formula, symmetry, system, expt., functional, remark, result
NbTaO5, P2_1/m, +2.25% [001]/[010] shear strain, -, optB88-vdW, -, calculated E_gap 2.0 eV
InGaPSb, R3m, on the lattice of InGaAsSb, -, PBEsol, -, mean NN distance 2.517 angstrom; average P-site bond length (4 nearest neighbors) 2.567 angstrom
Ca3PCl3, Pm-3m, -, volume 26.22 Å³/atom (diffraction), SevenNet-0 (machine-learned potential), -, atomic volume 27 A^3/atom
Al2Zn2InScO8, Pm, under 3 GPa pressure, -, PBE, -, effective mass of electrons 0.32 m₀
Ge3Si5, Cm, +1.5% uniaxial strain along [100], -, PBEsol, -, atomic volume 21 A^3/atom
Zn2PbPAs, P4mm, -, -, PET-OMAD-S (machine-learned potential), without LO-TO splitting, ω_max(Γ) 227 1/cm
SnSe, -, sheet, -, r²SCAN, doubtful: it relaxed to a cell whose proportions differ from the given one's by over 8%, lowest zone-centre optic mode frequency (negative when imaginary) 51.59 1/cm
Ni4GeSi, Pmn2_1, -, -, AM05, -, DOS within ~0.4 eV of E_F 0.432 states/eV per atom